[B3LYP+SOC] monoclinic ordered Ba0.5Sr0.5N3Cl (Pm, monoclinic): G_VRH = 17.88 GPa, Hill Young's modulus E_H = 45.97 GPa, highest Γ-point phonon frequency of the simulation cell = 2148 cm^-1, mixing energy relative to BaN3Cl and SrN3Cl in the P21/m structure = 5.925 meV/atom, Poisson's ratio ν_H in the Hill approximation = 0.285, longitudinal sound speed in the polycrystalline material = 4.258 km s⁻¹
[DFT (PBEsol)] orthorhombic NaScSeTe (I212121, orthorhombic) (remark: without LO-TO splitting): highest phonon wavenumber at q = 0 (without LO–TO splitting) = 301 cm^-1
[r²SCAN+D3(BJ)+SOC] Rh2O3(II)-type In2O3: calculated E_gap = 1.6 eV; vs observed: In2O3 (Ia-3): band gap = 2.8 eV (indirect)
[rVV10] monoclinic BiInSb2Se2Te4 (Pm, monoclinic): bulk modulus = 36 GPa
[PET-OMat-S (machine-learned potential)] tetragonal PtRh2Sc (P4/mmm, tetragonal), under an applied pressure of 10 GPa: volume = 15 A^3/atom
[HSE06 hybrid DFT] TaPd5 (Cmmm), +1.6% biaxial strain in the (010) plane: lowest zone-centre optic mode frequency (negative when imaginary) = 80.78 cm^-1
[DFT (PBEsol)] trigonal AlGeO3 (P-31m, trigonal): m_e* = 0.40 m₀
[HISS] orthorhombic ordered Ga0.25Al0.75As0.75Sb0.25 (Amm2, orthorhombic): bulk modulus = 73 GPa
[HSE06 hybrid DFT] cubic Ba2Ge (Fm-3m, cubic): calculated E_gap = 0.4 eV
[DFT (PBEsol)] PbCrF6 (R-3m): ΔE_f = -2.4 eV per atom
[Stillinger-Weber (force field)] ZnS (P3m1): lowest zone-centre optic mode frequency (negative when imaginary) = 29.54 cm^-1
[PET-OMat-S (machine-learned potential)] orthorhombic AlBIn2N3P (Amm2, orthorhombic): volume = 14 A^3/atom
[rigid-ion Morse (force field)] tetragonal Ba2GeO4 (I4/mmm, tetragonal), +2% strain applied along the [001] axis (remark: without LO-TO splitting): highest phonon wavenumber at q = 0 (without LO–TO splitting) = 673 cm^-1
[r2SCAN meta-GGA] tetragonal ordered HgSn0.5Si0.5As2 (I-4, tetragonal), under biaxial strain of +2% in the (001) plane: lowest zone-centre optic mode frequency (negative when imaginary) = 24.07 cm^-1
[DFT (PBEsol)] alpha-GeTe (R3m) (remark: without LO-TO splitting): highest phonon wavenumber at q = 0 (without LO–TO splitting) = 127 cm^-1; vs observed: highest zone-centre phonon = 123 cm⁻¹ (Raman)
[PET-MAD-S 1.6 (machine-learned potential)] KGaTe2 (I-42d): lowest zone-centre optic mode frequency (negative when imaginary) = 35.81 cm^-1
[HSE06 hybrid DFT] ZnPb2HgS4 (P-42m): ρ = 5.851 g/cm^3, mean NN distance = 2.528 angstrom, lattice constant a = 6.020 angstrom, lattice constant c = 6.333 angstrom, average Pb-site bond length (4 nearest neighbors) = 2.836 angstrom
[r2SCAN meta-GGA] cubic TiS2 (Fd-3m): volume = 20 A^3/atom; vs observed: TiS2 (C2/m): volume = 39.12 Å³/atom (diffraction)
[DFT-LDA] tetragonal ordered Mg0.25Cd0.25Hg0.5Te (P-42m, tetragonal) (remark: doubtful: it includes the strain energy of another functional's geometry): ΔE_f = -0.4 eV per atom
[r²SCAN+rVV10] hexagonal Pd5Ru (P-62m, hexagonal): volume = 14 A^3/atom
[rVV10] monoclinic S3Zr (P21/m, monoclinic), -1.5% strain applied along the [010] axis: calculated E_gap = 1.0 eV; vs observed: unstrained S3Zr (P21/m): band gap = 2.0 eV (roughly, at an unstated temperature)
[SCAN+rVV10] cubic MoNbW2 (F-43m, cubic) (remark: doubtful): mean density of states in a window of roughly ±0.2 eV centred on E_F = 0.408 states/eV per atom
[DFT-LDA] K2SeI4 (I4/mmm): lowest zone-centre optic mode frequency (negative when imaginary) = 32.19 cm^-1, direction-averaged optical dielectric constant = 5.231, long-wavelength refractive index n_∞ averaged over polarisation directions = 2.287
[DFT (PBEsol)] orthorhombic ordered GaAs0.5Sb0.5 (Pmm2, orthorhombic): ΔE_f = -0.2 eV per atom
[HISS] tetragonal AlFeLa2O6 (I4/m, tetragonal) (remark: not the ground state; doubtful): m_e* = 2.14 m₀
[GW (G0W0 from r²SCAN)] orthorhombic O10SbTaV2 (Amm2, orthorhombic): calculated E_g (direct) = 3.482 eV
[r2SCAN meta-GGA] Cu2MnI4 (I-42m): ΔE_f = -0.6 eV per atom
[WC] hexagonal CGaW2 (P63/mmc, hexagonal): mean density of states in a window of roughly ±0.2 eV centred on E_F = 0.540 states/eV per atom
[PET-MAD-S 1.6 (machine-learned potential)] orthorhombic CN4Si2 (Aea2, orthorhombic), +1.2% strain applied along the [100] axis: energy relative to the unstrained structure = 0.820 meV/atom, stress along the uniaxial loading direction (positive for tension) = 1.592 GPa
[rVV10] ZrTi3P2Se4 (Pm): volume = 20 A^3/atom
[HSE06 hybrid DFT] tetragonal Cd2RuSc2 (I4/mmm, tetragonal), in the unit cell of Sc2RuZn2: calculated E_gap = 0.0 eV
[r²SCAN+D3(BJ)] 3R-MoSe2, +0.5% strain applied along the [1-100] axis: energy relative to the unstrained structure = 0.269 meV/atom, stress along the uniaxial loading direction (positive for tension) = 0.844 GPa